First-principles data

At the PBEsol level, GeOsRu₃Sn₃ (P1) shows an atomic volume of 16 A^3/atom.
According to MACE-MPA-0 (machine-learned potential), Co₅Nb₃Ni₃ (Cm) has an atomic volume of 13 A^3/atom.
At the PBEsol level, CoMnO₂ (P3̄m1) shows an atomic volume of 9 A^3/atom.
According to PW91, gray tin (tin) has an atomic volume of 37 A^3/atom. In the lab, it shows a volume of 34.19 Å³/atom (diffraction).
At the PET-OMAD-S (machine-learned potential) level, AgTe₃ (Im3̄m) shows an atomic volume of 27 A^3/atom. In experiments on AgTe3 (R3m), the volume is 28.44 Å³/atom (diffraction).
At the LDA level, Al₂GaInSb₄ (Pm) shows an atomic volume of 29 A^3/atom.
At the PBEsol level, InGa3AlBP6 (P1) shows an atomic volume of 19 A^3/atom.
At the PBEsol level, HfSb₆Sr (P4/mmm) shows an atomic volume of 26 A^3/atom.
According to MACE-MPA-0 (machine-learned potential), HfO₆Sr₂Ti (I4/m) has an atomic volume of 13 A^3/atom.
According to PET-OMAD-S+D3(BJ) (machine-learned potential), In₂SSe (R3m) has an atomic volume of 26 A^3/atom.
At the PBE+D3(BJ) level, NbSSe (Cm) shows an atomic volume of 20 A^3/atom.
At the PBEsol level, Co₂Fe₃Ni₃ (Pm) shows an atomic volume of 11 A^3/atom.
At the PBEsol level, Al₂NiRu (P4/mmm) shows an atomic volume of 13 A^3/atom.
According to r2SCAN, Co₂InNTi (P4/mmm) (remark: doubtful) has an atomic volume of 13 A^3/atom.
At the MACE-MPA-0 (machine-learned potential) level, elpasolite CrCs₂F₆K shows an atomic volume of 20 A^3/atom. Measurements on it find a volume of 18.25 Å³/atom (diffraction).
At the PBE level, WO3 (P4/nmm) shows an atomic volume of 14 A^3/atom. Experiment gives it a volume of 13.83 Å³/atom (diffraction).
According to PBE, Pb₇S₆Se (C2/m) has an atomic volume of 28 A^3/atom.
At the PBE level, K2WBr5Cl (I4mm) shows an atomic volume of 32 A^3/atom.
At the PET-OMAD-S (machine-learned potential) level, monoclinic dicopper tin trisulfide shows an atomic volume of 20 A^3/atom. When it is measured, the volume is 20.11 Å³/atom (diffraction).
At the Vashishta (force field) level, silicon dioxide (SiO₂) (R32) shows an atomic volume of 16 A^3/atom. Measurements on SiO2 (P3121) find a volume of 12.62 Å³/atom (diffraction).
At the PET-OMat-S (machine-learned potential) level, C₃HfTa₂ (Immm) shows an atomic volume of 12 A^3/atom.
At the EAM (force field) level, TaTi (Cmmm) shows an atomic volume of 18 A^3/atom.
According to PBEsol, CHf₄N₃ (C2/m) has an atomic volume of 12 A^3/atom.
According to PBEsol, zinc telluride (ZnTe) has an atomic volume of 28 A^3/atom. Experimentally, it has a volume of 28.22 Å³/atom (diffraction).